Calculated properties

With r2SCAN+rVV10, we obtain for monoclinic Hf2SnSe6 (C2/m, no. 12) an average distance from the Hf site to its 6 nearest neighbors of 2.675 Å.
With r2SCAN meta-GGA, we obtain for orthorhombic Li2MgI4 (Cmmm, no. 65) a calculated band-gap energy of 3.99 eV.
Calculations on cubic CuAl5Se8 (F-43m, no. 216) with r2SCAN meta-GGA yield a calculated smallest valence-to-conduction band gap at the same k-point of 1.198 eV.
Calculations on tetragonal MnCu4ZnAlGa (P4/mmm, no. 123) (on the lattice of MnCu4ZnInGa) with DFT-LDA yield a density of states within about 0.2 eV of the Fermi energy of 0.377 states/eV per atom, a spin polarization near EF of -19.30 % and a highest spin magnetic moment among all atomic sites of 3.178 Bohr magnetons.
When RuO2 (P42/mnm) is measured, the Debye temperature is 650 K (calorimetric, heat capacity at 0.54-10 K). With MACE-MPA-0 (machine-learned potential), we obtain for monoclinic RuO2 (C2/m, no. 12) a GH of 46.12 GPa, a Young's modulus E in the Hill approximation of 125.5 GPa, a Poisson's ratio (Voigt–Reuss–Hill average) of 0.360, a longitudinal wave velocity of the polycrystalline aggregate of 5.775 km s⁻¹, a polycrystalline shear wave velocity of 2.700 km s⁻¹ and a Debye temperature from elastic wave velocities of 399.3 K.
Calculations on monoclinic Cu2In3Bi2 (C2/m, no. 12) with PET-MAD-S 1.6 (machine-learned potential) (remark: without LO-TO splitting) yield an ω_max(Γ) of 159 cm^-1.
With GGA-PBEsol, we obtain for PdCu2Al3 (P4/mmm) (+0.8% biaxial strain in the (001) plane) a density of states within about 0.2 eV of the Fermi energy of 0.253 states/eV per atom, an energy difference ΔE with respect to the unstrained lattice of 0.616 meV/atom and a ⟨σ∥⟩ (tension positive) of 1.171 GPa.
Calculations on trigonal TiSnS2Se2 (P-3m1, no. 164) with rev-vdW-DF2+SOC yield a density of states within about 0.2 eV of the Fermi energy of 0.152 states/eV per atom.